crystal, space group, system, theory, remark, result, measured
ZnInAlTe4, I-4, "Hf substituting for In, 1 in 5", CAM-B3LYP, doubtful, computed largest eigenvalue gap in the neighborhood of the Fermi level 3.185 eV; computed HOMO-LUMO energy gap ΔE_HL 3.185 eV, -
ordered CdS0.25Te0.75, "Amm2, No. 38", "As substituting for S (As_{S}), substituted fraction x = 1/4", vdW-DF, -, computed largest eigenvalue gap in the neighborhood of the Fermi level 0.504 eV; computed HOMO-LUMO energy gap ΔE_HL 0.000 eV, -
H6IrNaPb, "F-43m, No. 216", "Bi substituting for Pb (Bi_{Pb}), substituted fraction x = 1/4", DFT-HSE06, -, computed largest eigenvalue gap in the neighborhood of the Fermi level 2.711 eV; computed HOMO-LUMO energy gap ΔE_HL 0.000 eV, -
ordered In1.5Al1.5BN4, "Cmm2, No. 35", "Pb substituting for In (Pb_{In}) (site 2 of 2), substituted fraction x = 1/6", DFT-r2SCAN, doubtful, computed largest eigenvalue gap in the neighborhood of the Fermi level 0.248 eV, -
PtS2 (platinum disulfide), "Fd-3m, No. 227", "neutral Pt-site vacancy (V_{Pt}), periodic cell with 24 atoms", TPSS, "doubtful: the cell, or its vacuum, may be too small for this result", computed largest eigenvalue gap in the neighborhood of the Fermi level 0.270 eV; computed HOMO-LUMO energy gap ΔE_HL 0.270 eV, undoped PtS2 (P-3m1): band gap 0.95 eV (layer-type structure)
I3Li2Tl, "P-4m2, No. 115", "Hg substituting for Tl (Hg_{Tl}), substituted fraction x = 1/4", DFT-r2SCAN, -, computed largest eigenvalue gap in the neighborhood of the Fermi level 1.967 eV; computed HOMO-LUMO energy gap ΔE_HL 0.000 eV, -
S2Se2SnZr, "P-1, No. 2", -, TASK, -, computed largest eigenvalue gap in the neighborhood of the Fermi level 0.363 eV; computed HOMO-LUMO energy gap ΔE_HL 0.363 eV, -
As2GaK2Li, "Cmce, No. 64", "Cd substituting for Ga (Cd_{Ga}), substituted fraction x = 1/4", DFT-PBEsol, -, computed largest eigenvalue gap in the neighborhood of the Fermi level 0.810 eV; computed HOMO-LUMO energy gap ΔE_HL 0.000 eV, -
ordered Cd0.5Zn0.5S0.8Se0.2, "Cm, No. 8", -, r2SCAN+D3(BJ)-ATM, -, computed largest eigenvalue gap in the neighborhood of the Fermi level 1.667 eV; computed HOMO-LUMO energy gap ΔE_HL 1.667 eV, -
YInSe3, R3c, "neutral Se vacancy, 30-atom cell", DD-r2SCANH, -, computed largest eigenvalue gap in the neighborhood of the Fermi level 1.767 eV; computed HOMO-LUMO energy gap ΔE_HL 1.767 eV, -
ordered Cs0.5Rb0.5BiS2, "C2, No. 5", "Ge substituting for Bi (Ge_{Bi}) (site 2 of 2), with 12.5% germanium", DFT-HSE06, -, computed largest eigenvalue gap in the neighborhood of the Fermi level 2.535 eV; computed HOMO-LUMO energy gap ΔE_HL 0.000 eV, -
β-magnesium molybdate, -, -, HSEsol, -, computed largest eigenvalue gap in the neighborhood of the Fermi level 5.351 eV; computed HOMO-LUMO energy gap ΔE_HL 5.351 eV, "band gap 4.97 eV (single crystal, optical absorption edge)"
Ir2P2Sr, "P32, No. 145", "Ru substituting for Ir (Ru_{Ir}) (site 1 of 2), substituted fraction x = 1/18", DFT-HSE06, -, computed largest eigenvalue gap in the neighborhood of the Fermi level 0.562 eV; computed HOMO-LUMO energy gap ΔE_HL 0.000 eV, -
FeSi-type ruthenium monosilicide, "P213, No. 198", -, DFT-HSE06, -, computed largest eigenvalue gap in the neighborhood of the Fermi level 0.775 eV; computed HOMO-LUMO energy gap ΔE_HL 0.775 eV, band gap 0.31 eV (activated resistivity)
HfSn4S3Se7, P3m1, -, HSE06+D3(BJ), -, computed largest eigenvalue gap in the neighborhood of the Fermi level 0.928 eV; computed HOMO-LUMO energy gap ΔE_HL 0.928 eV, -
BiCs3Se8Y3Zn3, "Cm, No. 8", mid pair, SOGGA, -, computed largest eigenvalue gap in the neighborhood of the Fermi level 1.272 eV; computed HOMO-LUMO energy gap ΔE_HL 0.000 eV, -
fergusonite yttrium tantalate, "C2/c, No. 15", -, r2SCANh, -, computed largest eigenvalue gap in the neighborhood of the Fermi level 5.525 eV; computed HOMO-LUMO energy gap ΔE_HL 5.525 eV, "optical gap 5.0 eV (single crystal, absorption edge from Tauc plots of polarized transmittance)"
Al3Ga2N2P3, "P1, No. 1", -, r2SCAN+D3(BJ), -, computed largest eigenvalue gap in the neighborhood of the Fermi level 0.406 eV; computed HOMO-LUMO energy gap ΔE_HL 0.406 eV, -
PbFe2P4O14, P-1, "S substituting for O (site 1 of 7), 1 in 28", B3LYP, not the ground state, computed largest eigenvalue gap in the neighborhood of the Fermi level 3.023 eV; computed HOMO-LUMO energy gap ΔE_HL 3.023 eV; cell spin magnetic moment 20 μ_B; maximum atom-resolved spin moment 4.181 μ_B, -
HgS (mercury sulfide), "P42/mnm, No. 136", "Au substituting for Hg (Au_{Hg}), substituted fraction x = 1/16", DFT-HSE06, -, computed largest eigenvalue gap in the neighborhood of the Fermi level 0.236 eV; computed HOMO-LUMO energy gap ΔE_HL 0.000 eV, undoped HgS (P3121): band gap 2.0 eV (red form)
Cd3CsLiO4, "Cm, No. 8", "neutral O-site vacancy (V_{O}) (site 3 of 4), periodic cell with 27 atoms", DFT-HSE06, -, computed largest eigenvalue gap in the neighborhood of the Fermi level 2.019 eV; computed HOMO-LUMO energy gap ΔE_HL 2.019 eV, -
Sc3In2Al2N7, R3m, "O substituting for N (site 7 of 7), 3.57% O", DFT-r2SCAN, -, computed largest eigenvalue gap in the neighborhood of the Fermi level 1.410 eV; computed HOMO-LUMO energy gap ΔE_HL 0.000 eV, -
Sc6Cu2O, P21/c, "Li substituting for Cu, 1 in 8", DFT-HSE06, -, computed largest eigenvalue gap in the neighborhood of the Fermi level 0.220 eV; computed HOMO-LUMO energy gap ΔE_HL 0.220 eV, -
BiInO3 (bismuth indate), "R3c, No. 161", -, DD-r2SCANH, -, computed largest eigenvalue gap in the neighborhood of the Fermi level 4.826 eV; computed HOMO-LUMO energy gap ΔE_HL 4.826 eV, -